Calculated properties

HSE06 run on Mo2 Pt2 Ta3 Ti1 [I4mm] finished: formation energy per atom = -0.5 eV/atom
HSE06 run on ordered In0.6Ga0.4As0.6Sb0.4 [I-4m2], -2.4% strain along [100], no Poisson relaxation finished: computed lowest direct bandgap = 0.254 eV
PET-OMat-S (machine-learned potential) run on Mg2 Pt9 Ru1 [P4/mmm] finished: bulk elastic modulus = 197 GPa
PET-OMAD-S+D3(BJ) (machine-learned potential) run on C10H6Cl2N2S2 [P-1] finished: cell volume per atom = 12 Å^3/atom; vs lab value: volume = 12.72 Å³/atom (153 K, diffraction)
r²SCAN run on ordered Mg0.75Zn0.25Ge2O5 [Pm] finished: average Zn-site bond length (8 nearest neighbors) = 2.383 Å
HSE06 run on As3 B1 In4 Sb2 [R3m] finished: computed energy band gap = 0.0 eV
BEEF-vdW run on ordered Sn1.5Si0.5C3 [R3m] finished: formation energy per atom = 1.3 eV/atom
PBEsol run on Ba2 Rh2 Zn1 [Immm] finished: computed energy band gap = 0.0 eV
WC run on Cr2 Ti1 V5 [I4/mmm], constrained to the TiV5W2 lattice finished: total magnetic moment per atom = 0.0 μB per atom
revTPSS run on As1 Cs3 Cu1 Rb2 Sb1 [R3m] (remark: doubtful: it includes the strain energy of another functional's geometry) finished: formation energy per atom = -0.3 eV/atom
vdW-DF3-opt2 run on O8 P1 Sc2 V1 [I-4m2], under an applied pressure of 3 GPa finished: orientationally averaged effective hole mass (harmonic average) = 4.945 mₑ
rVV10 run on C4H12P10S8 [P-1], at 1 GPa finished: a = 5.898 Å, b = 8.445 Å, cell parameter along the c axis = 11.31 Å, theoretical density = 1.969 g/cm3, avg. NN distance rNN = 1.625 Å, minimum first-shell coordination distance d_min of P = 1.410 Å